{"formula": "Co4GeMn3", "sg": "P4/mmm", "xc": "DFT-PBEsol", "remark": "doubtful: it relaxed to a cell whose proportions differ from the given one's by over 8%", "total magnetic moment per atom [μB per atom]": 1.63}
{"formula": "Cu3PdSr4", "sg": "Pmm2", "xc": "BEEF-vdW", "DOS near E_F (about ±0.2 eV) [states/eV per atom]": 0.502}
{"formula": "Mo2O8Zr", "sg": "P-3m1", "xc": "r2SCAN+rVV10", "electron effective mass [mₑ]": 0.86}
{"formula": "Bi2Cd3Cl8S2", "sg": "C2/m", "xc": "r2SCAN+D4", "harmonic mean of the directional hole effective masses [mₑ]": 1.801}
{"formula": "CrF6Fr", "sg": "R-3m", "case": "(0001)-layered antiferromagnetic order", "xc": "hybrid DFT (HSE06)", "total magnetic moment per atom [μB per atom]": 0.00}
{"formula": "TiFeIrZn", "sg": "F-43m", "case": "spins tetrahedral", "xc": "hybrid DFT (HSE06)", "remark": "doubtful", "ΔE vs. the FM-start solution [meV per Fe atom]": -210.4}
{"formula": "Al4CdSe7", "sg": "C2/c", "xc": "DFT (r2SCAN)", "electron effective mass [mₑ]": 0.20}
{"formula": "CrNi3Pt4", "sg": "I4/mmm", "case": "under uniaxial strain of -2.4% in the [001] direction", "xc": "DFT-PBEsol", "total magnetic moment per atom [μB per atom]": 0.44}
{"formula": "C6H18SSi2", "sg": "C2/c", "case": "under 8 GPa pressure", "xc": "r2SCAN+D3(BJ)", "cell volume per atom [A^3/atom]": 7.1, "expt.": "C6H18SSi2 (C2/c) at ambient pressure: volume = 10.43 Å³/atom (100 K, diffraction)"}
{"formula": "Rh7Ti", "sg": "Fm-3m", "case": "+2% (110) biaxial strain, out-of-plane dimension fixed", "xc": "r2SCAN+SOC", "strain energy [meV atom⁻¹]": 21.02, "average in-plane stress (σ_xx + σ_yy)/2 (tensile > 0) [GPa]": 11.57}
{"formula": "F5LuNi", "sg": "C2/c", "xc": "WC", "total magnetic moment per atom [μB per atom]": 0.29}
{"formula": "C10F22", "sg": "P-1", "xc": "DFT (LDA)", "remark": "doubtful: it includes the strain energy of another functional's geometry", "E_form [eV per atom]": -1.64}
{"formula": "CdHgZn4O6", "sg": "P3m1", "xc": "PBEsol+D3(BJ)", "computed band-gap energy [eV]": 0.00}
{"formula": "Au3NaTe4Zr", "sg": "P-42m", "xc": "DD-r2SCANH", "computed lowest direct bandgap [eV]": 1.391}
{"formula": "Mo7Ta", "sg": "Immm", "xc": "DFT-PBEsol", "remark": "without LO-TO splitting", "highest-frequency Γ mode without LO–TO splitting [cm⁻¹]": 267}
{"formula": "Hf2MoSe2Te4", "sg": "P3m1", "xc": "DFT (r2SCAN)", "DOS near E_F (about ±0.2 eV) [states/eV per atom]": 0.266}
{"formula": "PtS8Ti3", "sg": "R-3m", "xc": "evGW@r2SCAN", "computed lowest direct bandgap [eV]": 1.145}
{"formula": "AlCoLiNb", "sg": "F-43m", "xc": "PET-OMat-S (machine-learned potential)", "E_form [eV per atom]": -0.34}
{"formula": "S4Se2VZr2", "sg": "P3m1", "case": "under 4 GPa pressure", "xc": "rev-vdW-DF2", "total magnetic moment per atom [μB per atom]": 0.07}
{"formula": "O7Ru2Sr3", "sg": "I4/mmm", "case": "ε_biax = -1% in the (110) plane", "xc": "HISS", "maximum spin magnetic moment on a single atom [μB]": 1.302}
{"formula": "Ge2Si3Sn2", "sg": "R3m", "case": "ε_biax = -1.6% in the (0001) plane", "xc": "DFT (r2SCAN)", "cell volume per atom [A^3/atom]": 24.2}
{"formula": "Co4PdSc5", "sg": "P4/mmm", "case": "ε_biax = -3% in the (001) plane", "xc": "N12", "remark": "doubtful", "strain energy [meV atom⁻¹]": 19.57}
{"formula": "CuInSn", "sg": "I-4m2", "xc": "DFT (r2SCAN)", "DOS near E_F (about ±0.4 eV) [states/eV per atom]": 0.321, "configurational energy (P42/mmc ordering taken as zero) [meV atom⁻¹]": -7.717}
{"formula": "O4S3Sn4Te", "sg": "I4mm", "xc": "rev-vdW-DF2", "E_form [eV per atom]": -0.82}